First-principles data

At the DFT-LDA level, Ti₂NbZrO₈ (space group C222) (biaxial ε∥ = +0.8%, (010) plane) shows a computed Eg of 0.00 eV.

According to HSE06@PBE, CdZnS2 (space group P3m1) has a computed Eg of 2.29 eV.

According to DFT (PBE), wurtzite GaN (space group P63mc) (+1% biaxial strain in the (0001) plane, other dimensions held) has a computed Eg of 1.85 eV. Experimentally, unstrained GaN (2H, P63mc) has a band gap of 3.39 eV (300 K).

According to HSE06+D4, ThNa₂N₂ (space group P3̄) (external pressure of 6 GPa) has a computed Eg of 3.14 eV.

At the HSE06@PBE level, ordered W₀.₅Mo₀.₅O₃ (space group Amm2) shows a computed Eg of 2.89 eV.

At the DFT (PBEsol) level, AuLa (space group Cmcm) (+4.5% shear deformation between [100] and [001]) shows a computed Eg of 0.00 eV.

At the HSE06 hybrid DFT level, tetragonal perovskite BTO (biaxial ε∥ = +2%, (001) plane) shows a computed Eg of 3.15 eV. Measurements on BaTiO3 (P4mm) find a band gap of 3.2 eV (undoped).

At the GW (G0W0 from PBE) level, magnesium silicon nitride (space group R3m) shows a computed Eg of 3.16 eV. In the lab, MgSiN2 (wurtzite-type superstructure, orthorhombic, Pna21) shows a band gap of 5.6 eV (powder, X-ray absorption and emission spectroscopy).

At the GW (G0W0 from LDA) level, ordered SnS₀.₅Se₁.₅ (space group Pm) shows a computed Eg of 0.88 eV.

According to DFT-LDA, zinc-blende aluminum phosphide (biaxial ε∥ = -0.5%, (110) plane) has a computed Eg of 1.36 eV. In the lab, unstrained AlP (sphalerite, F-43m) shows a band gap of 2.5 eV (298 K).

According to HSE06@PBE, SiC₇ (space group P4̄3m) (biaxial ε∥ = +1%, (001) plane) has a computed Eg of 3.46 eV.

At the HSE06@PBE level, MoW₂O₉ (space group Cmmm) (biaxial ε∥ = -0.75%, (001) plane) shows a computed Eg of 1.86 eV.